Calculated properties

CuPtCoMn in Pmmm / revPBE (remark: doubtful) / mean Fermi velocity ⟨vF⟩ 2.859 10⁵ m/s
Al2O3 in Pna21, -1% biaxial strain in the (001) plane / r2SCAN / mean atomic volume 8.9 Å³ per atom [observed: unstrained Al2O3 (Pna21): volume 8.97 Å³/atom (diffraction)]
WGeSi in Cm, -1% biaxial strain in the (001) plane / PET-OMat-S (machine-learned potential) / ΔE vs. the undeformed cell 3.677 meV atom⁻¹ / avg. in-plane stress (+ = tension) -4.163 GPa
GeSi3 in P3m1 / HSE06 / calculated Eg (direct) 1.409 eV
Nb3TaSi3Ge in Pm, +2.4% uniaxial strain along [001] / r2SCAN / mean atomic volume 16.4 Å³ per atom
GaInSe2, free-standing 2D crystal / PBE / calculated Eg (direct) 1.897 eV
Li3FeN2 in Ibam, +1.2% uniaxial strain along [010] / PBEsol / longest N–neighbour distance in the first coordination sphere 2.152 angstrom / average Poisson strain -0.083 %
FeLiN in P63mc, -0.75% uniaxial strain along [0001] / HSE06 / calculated Eg (direct) 1.512 eV
alpha-NaS / LDA / ΔEf -0.93 eV atom⁻¹ [observed: formation enthalpy -94.9 kcal/mol for Na2S2 (298 K)]
TiZr3N4 in R-3m / PBEsol / mean atomic volume 11.2 Å³ per atom
Sn2PbSi in R3m, -2% uniaxial strain along [0001] / PBEsol / electronic DOS in a window of about ±0.2 eV centered on the Fermi energy 0.125 states/eV per atom / ΔE vs. the undeformed cell 2.915 meV atom⁻¹ / axial stress under uniaxial loading (tensile positive) -1.411 GPa
Ni4SiGe3 in Pm / r2SCAN (remark: doubtful: it includes the strain energy of another functional's geometry) / ΔEf -0.31 eV atom⁻¹
Na3BrI2 in P-3m1, +1% biaxial strain in the (0001) plane / PBE / ΔE vs. the undeformed cell 0.330 meV atom⁻¹ / avg. in-plane stress (+ = tension) 0.283 GPa
ZnMgO2 in P3m1, +1.5% shear strain between [1-100] and [11-20] / rigid-ion Morse (force field) / ΔE vs. the undeformed cell 0.268 meV atom⁻¹ / τ_shear 0.485 GPa
InAlSb2 in R3m, +4.5% shear strain between [11-20] and [0001] / PBE / lowest zone-centre optic mode frequency (negative when imaginary) 39.27 cm^-1
CuAlF4 in Cmmm, at 1 GPa / PBE+D3(BJ) (remark: without LO-TO splitting) / maximum zone-center phonon frequency (no LO-TO splitting) 647 cm^-1